Computed values

LC-ωPBE run on CdCl2-type cobalt chloride, structure optimized with r2SCAN+rVV10+U finished: calculated minimum direct energy gap = 9.54 eV; vs experimental value: optical gap = 3.35 eV (single crystal, charge-transfer absorption edge)
G₀W₀@HSE06 run on chernovite-(Y) (yttrium arsenate), r²SCAN-relaxed geometry finished: calculated minimum direct energy gap = 7.67 eV
mBJ run on chalcopyrite zinc tin arsenide (I-42d), using the r2SCAN-rVV10 relaxed structure finished: calculated minimum direct energy gap = 0.78 eV; vs experimental value: band gap = 0.7 eV
LAK run on tetragonal Cs2Ag2TiS4 (P4_2/mcm), using the r2SCAN-rVV10 relaxed structure finished: calculated minimum direct energy gap = 2.18 eV